DFT results

Compound & Symmetry & System & Method & Remark & Result & measured \\
\hline
SrVO$_3$ & C222$_1$, No. 20 & - & r2SCAN & - & modulus of elasticity in shear 65 GPa; Young's modulus 170 GPa & SrVO3 (Pm-3m): shear modulus = 90 GPa, Young's modulus = 224 GPa \\
Li$_5$BaYCdBi$_2$Sb$_2$ & P3m1, No. 156 & temperature: 600, bands: hse06, carriers: electrons, doping: 19 & r2SCAN's bands fitted to HSE06's (with spin-orbit coupling) & - & E$_g$ used (HSE06+SOC) 0.18 eV & - \\
Hf$_5$N$_4$ & I4/m, No. 87 & - & r2SCAN & the magnetic order is undecided & magnetization M 0.03 μB/atom & - \\
NbBi & P4/nmm, No. 129 & - & r2SCAN & - & modulus of elasticity in shear 29 GPa; Young's modulus 72 GPa & - \\
InAl$_2$Sb$_3$ & Cc, No. 9 & (33$\bar{1}$) surface plane & r2SCAN+rVV10 & - & surface energy γ 0.69 J/m^2 & - \\
KAsP$_2$O$_7$ & P$\bar{1}$, No. 2 & nonmagnetic calculation & r2SCAN & - & density 2.76 g/cm³; cohesive energy E$_c$ 4.88 eV/atom & - \\
ScHS & P63/mmc & - & r2SCAN & - & density 3.43 g/cm³; cohesive energy E$_c$ 4.62 eV/atom & - \\
Zn$_3$GeP$_2$Se$_2$ & Pm, No. 6 & - & HSE06 & - & calculated bandgap energy 0.59 eV & - \\
NaBaBr3 & Cmcm & (001) surface & r2SCAN & - & surface energy γ 0.26 J/m^2 & - \\
CdZnGa3As3S2 & Cm & - & r2SCAN & - & ΔH$_f$ -0.61 eV/atom & - \\
Pd3S & R32 & - & r2SCAN & - & magnetization M 0.00 μB/atom & - \\
Li$_2$NiCuH$_6$ & Fm$\bar{3}$m, No. 225 & - & r2SCAN & - & ΔH$_f$ -0.21 eV/atom & - \\
In$_4$S$_3$ & Pnnm, No. 58 & temperature: 300 & Boltzmann equation in r2SCAN & - & orientation-averaged phonon thermal conductivity at 300 K from r²SCAN Boltzmann transport calculations 0.69 W/(m·K); average phonon linewidth-to-frequency ratio at 300 K from the Boltzmann transport equation with r2SCAN 4.85 %; r2SCAN BTE coherent share of κ$_{lat}$ at 300 K 21.27 % & - \\
CsCuAl$_2$Te$_4$ & Ama2, No. 40 & - & r2SCAN+rVV10 & - & ΔH$_f$ -0.68 eV/atom & - \\
GaZr$_2$SbO$_8$ & Immm, No. 71 & - & r2SCAN & - & ΔH$_f$ -2.71 eV/atom & - \\
TbCoIn$_5$ & P4/mmm, No. 123 & - & r2SCAN & - & density 8.55 g/cm³; decomposition energy ΔE$_d$ (compound minus competing phases) 0 meV per atom; electronic density of states at the Fermi level N(E$_F$) 0.31 per eV per atom & - \\